crystal  symmetry  system  expt.  method  result
monoclinic SnCoNa2O4  No. 10  point defect Bi_{Sn}, 1 out of 4  -  HSE03  theoretical maximum gap around the Fermi energy 1.820 eV; theoretical HOMO-LUMO energy gap ΔEHL 0.894 eV; net spin magnetic moment per cell 13 μ_B; largest single-site spin moment (m_max) 2.718 μ_B
monoclinic In2Ba2O5  No. 12  -  In2Ba2O5 (Ima2): optical gap = 2.94 eV (at an unstated temperature, by diffuse reflectance spectroscopy, on a polycrystal)  GW (G0W0@PBEsol)  theoretical maximum gap around the Fermi energy 2.939 eV; theoretical HOMO-LUMO energy gap ΔEHL 2.939 eV